- C2H4N2S2 in #14, at 4 GPa: vdW-DF2 computed smallest direct gap 2.136 eV
- ordered Cd0.5Zn0.5SnO2 in #44, on the lattice of MgSn2ZnO4: rev-vdW-DF2 computed smallest direct gap 1.025 eV
- carbon dioxide (CO2) in #205, at 2 GPa: HSEsol computed smallest direct gap 8.666 eV
- ordered Sr2Zn0.5Cd0.5Si2OS6 in #81: PBEsol computed smallest direct gap 3.312 eV
- 4H-carborundum in #186, +1.5% shear strain between [1-100] and [11-20]: evGW@r2SCAN computed smallest direct gap 4.659 eV; vs expt.: unstrained SiC (cubic, F-43m): smallest direct gap 6.0 eV (300 K)
- AsF4 in #1: DD-RSH-CAM computed smallest direct gap 10.16 eV
- Mg3GeS2Se2 in #65: HSE06 computed smallest direct gap 2.514 eV, median energy of the optical transitions 5.296 eV
- BiSbSe2Te in #156, on the lattice of InSbSe2Te: HSE06+D3(BJ) computed smallest direct gap 0.587 eV; vs expt.: unstrained BiSbSe2Te (tetradymite solid solution, R-3m): band gap 0.3 eV (77 K, scanning tunneling spectroscopy)
- MgZn6S6Se in R3m, +2% biaxial strain in the (0001) plane: HSE06 computed smallest direct gap 2.770 eV
- GeHf4C4Sn in I-4: HSE06 computed smallest direct gap 1.135 eV
- VNbCaO6 in #8, +4.5% shear strain between [010] and [100]: r2SCAN+rVV10 computed smallest direct gap 2.861 eV
- ordered ZrS0.5Se1.5 in #2, on the lattice of Sn2SSe3: HSE06+D3(BJ) computed smallest direct gap 1.159 eV
- Si2N2O in Cmc21, +3.6% shear strain between [100] and [001]: M08-HX computed smallest direct gap 8.255 eV
- monoclinic aluminum orthoniobate, -0.8% uniaxial strain along [010]: AM05 computed smallest direct gap 3.770 eV
- C18H12N4 in #2, -1.5% biaxial strain in the (001) plane: BLYP+D3(BJ) computed smallest direct gap 1.578 eV
- Ba5Sb2OTe in P4/mmm: LAK computed smallest direct gap 0.948 eV
- C10H12N2 in Cc: GW (G₀W₀@r2SCAN) computed smallest direct gap 5.130 eV
- V2Se5 in #59: HSE06+D3(BJ) computed smallest direct gap 1.117 eV, hole mass (harmonic mean over directions) 0.755 m_e
- β-acetonitrile (ethanenitrile): HSE06+D3 computed smallest direct gap 8.417 eV, hole mass (harmonic mean over directions) 2.047 m_e
- BaCa3O4 in Cmmm: HSE06 computed smallest direct gap 4.393 eV
- ordered In0.875Ga0.125Se0.5S0.5 in #156, +0.75% uniaxial strain along [0001]: rev-vdW-DF2 computed smallest direct gap 0.472 eV
- InAl3PAs3 in P3m1: rSCAN computed smallest direct gap 1.559 eV
- CdPb2ZnO4 in Imm2: HSEsol computed smallest direct gap 2.573 eV
- ULa6O12 in #148: PBEsol computed smallest direct gap 2.052 eV